Calculated properties

rVV10 predicts that AgNi3Co2 in No. 123 (biaxial ε∥ = +1.5%, (001) plane) has a magnetic moment of 0.9 μB per atom.
PBEsol+SOC gives RuLaSrBaO6 in No. 146 (remark: not the ground state) a magnetic moment of 0.3 μB per atom.
r2SCAN+SOC gives Y3Co2Ga in P4/mmm (remark: doubtful) a magnetic moment of 0.2 μB per atom.
PBEsol predicts that Co4Fe3Ge in No. 123 (pressure: 8 GPa) has a magnetic moment of 1.7 μB per atom.
Experiment gives FeNi4 (fcc, Fm-3m) a saturation moment per atom of 1 μB (0 K). PBEsol+SOC predicts that FeNi4 in I4/m has a magnetic moment of 1.0 μB per atom.
HSEsol gives SnVS2Se2 in No. 164 (biaxial ε∥ = +1%, (0001) plane) a magnetic moment of 0.2 μB per atom.
r2SCAN predicts that Mn2CaAs2 in No. 164 (biaxial ε∥ = +1%, (0001) plane) (remark: not the ground state) has a magnetic moment of 2.0 μB per atom.
optB86b-vdW+SOC predicts that NiLiPd6Pt4 in No. 139 has a magnetic moment of 0.2 μB per atom.
HSE06 predicts that Ba2MnTeO6 in Fm-3m (+0.75% biaxial strain in the (001) plane) (remark: not the ground state) has a magnetic moment of 0.5 μB per atom.
r2SCAN predicts that Bi2SmO4Cl in No. 123 (remark: doubtful: the cell isn't fully relaxed) has a magnetic moment of 0.6 μB per atom.
LDA predicts that Al3RuMn2 in No. 123 has a magnetic moment of 0.7 μB per atom.
In experiments on Ni0.75Pd0.25 (alloy, Fm-3m), the saturation moment per atom is 0.59 μB. PBEsol predicts that L12 PdNi3 has a magnetic moment of 0.6 μB per atom.